Simulation summary

## rhombohedral calcium cyanamide (space group R-3m), Cu(i)[0] defect, 32-atom host supercell
AM05 results
theoretical maximum bandgap in the neighbourhood of the Fermi energy: 1.777 eV
theoretical energy gap between occupied and unoccupied states: 0.000 eV

## stishovite (silica), (001) face, 6.7 Å thin film
r²SCAN results
specific surface energy: 3.07 J/m²
experiment: SiO2 (amorphous): mean surface energy 0.259 J/m² (296 K, heat of solution)

## epsilon-FeSi-type nickel monosilicide, (001) face, 4.5 Å thin film
r²SCAN results
E_vac − EF: 4.80 eV
experiment: NiSi (Pnma): work function 4.84 eV (approximate value)

## tetragonal AgFeAs (space group P4/nmm)
MACE-MPA-0 (machine-learned potential) results
remark: without LO-TO splitting
maximum zone-center phonon frequency (no LO-TO splitting): 224 cm-1

## hcp Ru (space group P63/mmc), (11-20) surface, 9.5 Å film
PW91 results
theoretical band gap: 0.00 eV
experiment: bulk Ru (hexagonal, P63/mmc): band gap 0 eV (a metal, no gap)

## orthorhombic In4PAs2Sb (space group Pmm2), V(In)[0] defect (next to 2 As and 2 P), pure-element reservoirs, 32-atom supercell
PBE+D3(BJ) results
remark: doubtful: it includes the strain energy of another functional's geometry
E_f: 3.38 eV

## zinc-blende SnC (space group F-43m), (110) surface, 5.3 Å film, hydrogen-capped
r²SCAN results
theoretical band gap: 2.58 eV

## monoclinic Sn3Ge2Si4C3 (space group Cm)
SCAN results
remark: doubtful: it includes the strain energy of another functional's geometry
energy of mixing ΔE_mix (reference states: Ge5Si4C3 and Sn5Si4C3, both in space group Cm): 22.02 meV/atom

## trigonal W2Mo (space group P-3m1), V(Mo)[0] defect, 27-atom host supercell
GGA-PBEsol results
average outward breathing displacement of the defect's nearest neighbours: -0.013 Å
greatest distance moved by any host atom: 0.027 Å

## orthorhombic cesium triiodide (space group Pnma), (001) face, 10.5 Å thin film
GGA-PBE results
theoretical band gap: 1.92 eV
experiment: bulk CsI3 (Pnma): band gap 1.79 eV (single crystal)

## Zn3SSe2 (space group P3m1), (11-20) surface, 4.0 Å film
HSE06@PBE results
theoretical band gap: 3.55 eV

## In2Ga2AlP5 (space group R3m), (11-20) surface, 4.0 Å film
DFT-LDA results
ionization energy: 5.81 eV